DFT results

compound	space group	system	method	remark	result	experiment
2H-tantalum(IV) sulfide	No. 194	2D slab, 2 layers	r²SCAN+rVV10	-	WF 6.11 eV	TaS2 (P63/mmc): work function = 5.6 eV
TaSnSe4	No. 10	-	PBE+D3(BJ)	-	atomic volume 24.2 Å3/atom	-
TiNbGa2(110)	No. 47	4.5 Å film	PW91	-	WF 4.83 eV	-
CoCu2	I4/mmm	(110) surface, 6.9 Å film	r²SCAN	doubtful: it includes the strain energy of another functional's geometry	surface energy σ 1.93 J/m2	-
rhombohedral bismuth(0001)	-	7.7 Å film	PBE	doubtful: the k-mesh, or the interpolation on it, may be too coarse	near-Fermi-level density of states (DOS, window half-width ≈ 0.2 eV) 0.115 states/eV per atom	-
GeSi2N4	No. 122	neutral oxygen interstitial (O_i), 28-atom cell	HSE06@PBE	-	theoretical max. energy gap near EF 4.243 eV; theoretical energy gap between occupied and unoccupied states 4.243 eV	-
Rh3Co7Ru2	P321	-	PBEsol	-	near-Fermi-level density of states (DOS, window half-width ≈ 0.4 eV) 1.375 states/eV per atom; spin polarization ratio near the Fermi energy 3.49 %; largest atomic spin magnetic moment 1.352 μ_B; mixing enthalpy with respect to P-6m2 RhCo3 and P-6m2 RhRu3 55.95 meV/atom	-
antifluorite K2PtCl6	Fm-3m	(110) surface, 3.4 Å film	PBE0@PBE	-	theoretical bandgap 4.49 eV	-